[PBE] NiPt2Re [P4/mmm, No. 123], on the lattice of FePt2Ni (remark: doubtful): avg. Fermi velocity vF = 3.204 10⁵ m/s
[SevenNet-0 (machine-learned potential)] NiVLi2S4 [C2/m, No. 12]: min. optical phonon freq. at Γ (imag. as negative) = -25.23 cm^-1
[PBEsol] Zr3GeO8 [Amm2, No. 38] (remark: doubtful): hole effective mass (harmonic mean over directions) = 1.635 m₀
[LDA] MoVTiN3 [P3m1, No. 156] (remark: doubtful: it includes the strain energy of another functional's geometry): E_form = -1.4 eV atom⁻¹
[PBE] zincblende boron nitride, +3% biaxial strain in the (111) plane: V/N = 6 Å^3/atom [experiment: unstrained BN (F-43m): volume 5.91 Å³/atom (diffraction)]
[HSE06@PBE] Sn4Pb2SSe5 [Cm, No. 8], -1.5% uniaxial strain along [001], other dimensions held (remark: doubtful: the step to a band edge, which was taken from another method's bands, may not hold here): calculated direct band gap = 0.337 eV
[r2SCAN] lanthanum iron oxide (LaFeO3) [Pm-3m, No. 221], on the lattice of LaAlO3: net magnetic moment μ = 0.7 μ_B/atom [experiment: unstrained LaFeO3 (orthorhombic perovskite, Pnma): saturation moment per atom 0.0088 μB (single crystal, in a saturating field, weak ferromagnetic moment of canted antiferromagnet)]
[PBEsol] InCdScO4 [R3m, No. 160], -3% biaxial strain in the (11-20) plane, other dimensions held (remark: doubtful): hole effective mass (harmonic mean over directions) = 1.540 m₀
[GFN1-xTB (tight binding)] rutile TiO2 [P42/mnm], +3.6% shear strain between [110] and [001]: average electron effective mass = 1.15 m₀ [experiment: unstrained TiO2 (anatase, I41/amd): electron mass 1 m_e (single crystal)]
[PBEsol] Ni2PtFe [P2/m, No. 10], +2.25% biaxial strain in the (010) plane: DOS within ~0.4 eV of EF = 0.959 states/eV per atom, DOS spin polarization near EF = -50.01 %, maximum site-projected spin moment = 2.974 μB, E_strain = 8.581 meV per atom, mean in-plane normal stress in the tension-positive convention = 4.922 GPa
[PBEsol] Al2YN3 [Cm, No. 8] (remark: doubtful: it includes the strain energy of another functional's geometry): E_form = -1.4 eV atom⁻¹
[PBEsol] WHf [Pm-3m, No. 221]: V/N = 18 Å^3/atom
[PBEsol] Zn3MgO4 [P3m1, No. 156]: V/N = 12 Å^3/atom
[PET-OMat-S (machine-learned potential)] Mg3NAs [Pnma] (remark: without LO-TO splitting): maximum zone-center phonon frequency (no LO-TO splitting) = 545 cm^-1
[PBE] CoPd3B4 [Pm, No. 6], on the lattice of Fe3CoB4: DOS within ~0.2 eV of EF = 0.409 states/eV per atom
[SevenNet-l3i5 (machine-learned potential)] Hg4SiS6 [Cc, No. 9]: E_form = -0.3 eV atom⁻¹
[AM05] CuAu-ordered GaAlN2 [P-4m2]: calculated direct band gap = 2.878 eV
[PBEsol] MgCd3Cu2O6 [P3m1]: DOS within ~0.4 eV of EF = 0.306 states/eV per atom
[PBE+D3(BJ)] TiSeTe [P63mc, No. 186], on the lattice of MoSeTe: DOS within ~0.2 eV of EF = 0.858 states/eV per atom
[PBEsol] beta-AlGaO3, +3.6% shear strain between [001] and [010]: average electron effective mass = 0.32 m₀
[r2SCAN] gallium monoselenide (GaSe), isolated sheet, +1% uniaxial strain along a shortest lattice vector: hole effective mass (harmonic mean over directions) = 2.699 m₀, E_strain = 0.647 meV per atom, 2D uniaxial stress σ (positive in tension) = 0.748 N/m
[PBEsol] Ba2Hf2P3Cl3 [P-6m2], -4.5% biaxial strain in the (0001) plane: strain perpendicular to the (0001) plane = 2.190 %
[PBEsol] SbInP2 [Cm, No. 8]: average Sb-site bond length (first coordination sphere) = 2.629 angstrom
[PBEsol] sodium metagermanate (Na2GeO3) [Cmc21, No. 36], +2.25% biaxial strain in the (001) plane: V/N = 14 Å^3/atom [experiment: unstrained Na2GeO3 (Cmc21): volume 13.78 Å³/atom (diffraction)]
[PBEsol] Mg3Sb2As2P2 [Cmm2, No. 35], +0.5% uniaxial strain along [010]: V/N = 27 Å^3/atom
[PBEsol] cubic BiRb3, +1.6% uniaxial strain along [110]: V/N = 45 Å^3/atom
[PBE+D3(BJ)] TaFeS4 [P-6m2, No. 187], +3% biaxial strain in the (0001) plane: length of lattice vector a = 3.329 angstrom, unit-cell parameter c = 11.29 angstrom, ρ = 5.592 g/cm³, avg. NN distance rNN = 2.388 angstrom, shortest bond length from Ta to its first coordination sphere = 2.473 angstrom, longest center-to-vertex distance in the Ta coordination polyhedron = 2.473 angstrom
[PBEsol] CoMnCa2O6 [P4/mmm, No. 123]: V/N = 10 Å^3/atom
[HSE06@PBE] Ga2InPAs2 [Imm2, No. 44]: calculated electronic band gap = 0.9 eV
[PBEsol+U] B2 TiAl [Pm-3m]: V/N = 16 Å^3/atom
[PBEsol] Ni3CoTi2Si6 [Amm2, No. 38]: longest center-to-vertex distance in the Ni coordination polyhedron = 2.461 angstrom
[r2SCAN] Pb2Ru2Th [I4/mmm, No. 139]: ρ = 12.30 g/cm³, avg. NN distance rNN = 2.815 angstrom, length of lattice vector a = 4.607 angstrom, unit-cell parameter c = 10.80 angstrom, mean Pb-site bond distance (CN = 5) = 2.676 angstrom